## ordered Zr0.5Ti0.5O2 [Pmn2_1]
GGA-PBE results
calculated E_gap: 3.3 eV
experimental value: Zr0.5Ti0.5O2 (alloy, Pbcn): band gap 3.65 eV (diffuse reflectance at room temperature)

## diamond cubic Si [Fd-3m]
GGA-PBE results
calculated E_gap: 0.6 eV
experimental value: band gap 1.12 eV (diamond cubic, 300 K, absorptance spectroscopy with Tauc analysis)

## ordered Zn0.5Hg0.5S [P-4m2]
HSE results
calculated E_gap: 1.6 eV

## AgCsO [I4/mmm]
GGA-PBEsol results
calculated E_gap: 1.4 eV

## cubic GaMn3 [Fm-3m]
r²SCAN results
remark: not the ground state
calculated E_gap: 0.0 eV
experimental value: GaMn3 (tetragonal DO22, I4/mmm): band gap 0 eV (a metal, no gap)

## orthorhombic GeS, 2D slab, 1-layer-thick film
rev-vdW-DF2 results
calculated E_gap: 1.6 eV
experimental value: GeS (Pnma): band gap 1.6 eV (nanostructure, 60 layers, absorption edge)

## ordered Ga0.25Al0.75Sb (11-20) surface [R3m], 6.6 Å thick
GGA-PBE results
remark: doubtful: the gap is so narrow that the bands may be crossed or inverted
calculated E_gap: 0.1 eV

## zinc-blende AlAs [F-43m]
rev-vdW-DF2 results
calculated E_gap: 1.5 eV
experimental value: band gap 2.15 eV (zincblende, 300 K, indirect, excitonic gap, photoluminescence)